Calculated properties

At the MACE-MPA-0 (machine-learned potential) level, BaSrPb2O6 [P4/mmm, tetragonal] (remark: without LO-TO splitting) shows a highest phonon wavenumber at q = 0 (without LO–TO splitting) of 642 cm⁻¹.
At the LDA level, B2 MgY [Pm-3m, cubic] (remark: without LO-TO splitting) shows a highest phonon wavenumber at q = 0 (without LO–TO splitting) of 234 cm⁻¹.
At the PET-OMAD-S (machine-learned potential) level, cubic LaAlO3 (remark: without LO-TO splitting) shows a highest phonon wavenumber at q = 0 (without LO–TO splitting) of 651 cm⁻¹.
At the PBEsol level, ordered MgS0.5Se0.5 [P-4m2, tetragonal] (+1% uniaxial strain along [110]) (remark: without LO-TO splitting) shows a highest phonon wavenumber at q = 0 (without LO–TO splitting) of 324 cm⁻¹.
According to MACE-MPA-0 (machine-learned potential), Sr2HfTiO6 [P4/mcc] (remark: without LO-TO splitting) has a highest phonon wavenumber at q = 0 (without LO–TO splitting) of 842 cm⁻¹.
At the PBE level, AlF3 [Pm-3m] (remark: without LO-TO splitting) shows a highest phonon wavenumber at q = 0 (without LO–TO splitting) of 629 cm⁻¹.
According to PBE+D3(BJ), Bi2Te2S [R-3m, rhombohedral] (remark: without LO-TO splitting) has a highest phonon wavenumber at q = 0 (without LO–TO splitting) of 192 cm⁻¹.
At the MACE-MPA-0 (machine-learned potential) level, Ba3LaPb2 [Immm, orthorhombic] (remark: without LO-TO splitting) shows a highest phonon wavenumber at q = 0 (without LO–TO splitting) of 81 cm⁻¹.
According to PET-MAD-S 1.6 (machine-learned potential), GaInAsBi [R3m, rhombohedral] (remark: without LO-TO splitting) has a highest phonon wavenumber at q = 0 (without LO–TO splitting) of 234 cm⁻¹.
According to PBE+D3(BJ), TiSnS4 [P-3m1, trigonal] (remark: without LO-TO splitting) has a highest phonon wavenumber at q = 0 (without LO–TO splitting) of 373 cm⁻¹.
According to PBE+D3(BJ), BiSbS3 [R3m, rhombohedral] (remark: without LO-TO splitting) has a highest phonon wavenumber at q = 0 (without LO–TO splitting) of 275 cm⁻¹.
At the PET-OMat-S (machine-learned potential) level, Sr2AgAuSb2 [P-6m2, hexagonal] (remark: without LO-TO splitting) shows a highest phonon wavenumber at q = 0 (without LO–TO splitting) of 153 cm⁻¹.
At the PBEsol level, Na3BiO4 [Cmmm, orthorhombic] (remark: without LO-TO splitting) shows a highest phonon wavenumber at q = 0 (without LO–TO splitting) of 554 cm⁻¹.
At the MEAM (force field) level, cubic NbC (-0.8% biaxial strain in the (001) plane) (remark: without LO-TO splitting) shows a highest phonon wavenumber at q = 0 (without LO–TO splitting) of 541 cm⁻¹. As measured, unstrained NbC (Fm-3m) has a zone-centre TO phonon of 17 THz (zone-centre optical mode, TO and LO not distinguished).
According to PET-MAD-S 1.6 (machine-learned potential), In4Al4P4Sb3As [R3m, rhombohedral] (remark: without LO-TO splitting) has a highest phonon wavenumber at q = 0 (without LO–TO splitting) of 414 cm⁻¹.
According to PET-MAD-S 1.6 (machine-learned potential), TlY2CuS4 [Cmcm] (remark: without LO-TO splitting) has a highest phonon wavenumber at q = 0 (without LO–TO splitting) of 328 cm⁻¹.
At the MACE-MPA-0 (machine-learned potential) level, breithauptite (NiSb) [P63/mmc] (+1% uniaxial strain along [0001]) (remark: without LO-TO splitting) shows a highest phonon wavenumber at q = 0 (without LO–TO splitting) of 234 cm⁻¹.
According to PET-OMAD-S (machine-learned potential), SnSi2C3 [P3m1, trigonal] (-1% biaxial strain in the (0001) plane) (remark: without LO-TO splitting) has a highest phonon wavenumber at q = 0 (without LO–TO splitting) of 909 cm⁻¹.
At the PBEsol level, B2 YZn (remark: without LO-TO splitting) shows a highest phonon wavenumber at q = 0 (without LO–TO splitting) of 150 cm⁻¹.
At the PET-OMat-S (machine-learned potential) level, YScBN3 [Imm2, orthorhombic] (remark: without LO-TO splitting) shows a highest phonon wavenumber at q = 0 (without LO–TO splitting) of 676 cm⁻¹.
According to PBEsol, CdHgS2 [P3m1] (remark: without LO-TO splitting) has a highest phonon wavenumber at q = 0 (without LO–TO splitting) of 291 cm⁻¹.
At the rev-vdW-DF2 level, CdCl2-type NiCl2 [R-3m] (remark: without LO-TO splitting) shows a highest phonon wavenumber at q = 0 (without LO–TO splitting) of 261 cm⁻¹.
At the LDA level, chalcopyrite CdGeAs2 [I-42d] (-0.75% biaxial strain in the (001) plane) (remark: without LO-TO splitting) shows a highest phonon wavenumber at q = 0 (without LO–TO splitting) of 264 cm⁻¹. When unstrained CdGeAs2 (I-42d) is measured, the highest zone-centre phonon is 273.7 cm⁻¹ (room-temperature micro-Raman).
At the PBEsol level, ordered AlP0.5As0.5 [R3m, rhombohedral] (-1% biaxial strain in the (0001) plane) (remark: without LO-TO splitting) shows a highest phonon wavenumber at q = 0 (without LO–TO splitting) of 422 cm⁻¹.
According to PBEsol, hexagonal YSi2 (+1% biaxial strain in the (0001) plane) (remark: without LO-TO splitting) has a highest phonon wavenumber at q = 0 (without LO–TO splitting) of 395 cm⁻¹.
According to MACE-MPA-0 (machine-learned potential), BaSc2SnO6 [P4/mmm] (remark: without LO-TO splitting) has a highest phonon wavenumber at q = 0 (without LO–TO splitting) of 667 cm⁻¹.
According to SCAN, zinc-blende InP [F-43m] (remark: without LO-TO splitting) has a highest phonon wavenumber at q = 0 (without LO–TO splitting) of 295 cm⁻¹. In the lab, InP (F-43m) shows a highest zone-centre phonon of 306.9 cm⁻¹ (zinc blende (B3), confocal micro-Raman).
According to CHGNet 0.3.0+D3(BJ) (machine-learned potential), Al4P2AsSb [Pmm2] (at 2 GPa) (remark: without LO-TO splitting) has a highest phonon wavenumber at q = 0 (without LO–TO splitting) of 369 cm⁻¹.
According to PBE+D3(BJ), ZrS2 [P-3m1, trigonal] (remark: without LO-TO splitting) has a highest phonon wavenumber at q = 0 (without LO–TO splitting) of 324 cm⁻¹. Experiment gives it a highest zone-centre phonon of 335 cm⁻¹ (Raman at room temperature).
At the GFN1-xTB (tight binding) level, ordered Si0.5Ge0.5 [Pmma, orthorhombic] (remark: without LO-TO splitting) shows a highest phonon wavenumber at q = 0 (without LO–TO splitting) of 434 cm⁻¹. In the lab, Si0.5Ge0.5 (diamond-type random alloy, Fd-3m) shows a highest zone-centre phonon of 490 cm⁻¹ (film, 300 K, Raman scattering).
At the MACE-MPA-0 (machine-learned potential) level, TiReFeNi [P4mm, tetragonal] (remark: without LO-TO splitting) shows a highest phonon wavenumber at q = 0 (without LO–TO splitting) of 223 cm⁻¹.
According to rev-vdW-DF2, omega-phase Zr (remark: without LO-TO splitting) has a highest phonon wavenumber at q = 0 (without LO–TO splitting) of 144 cm⁻¹.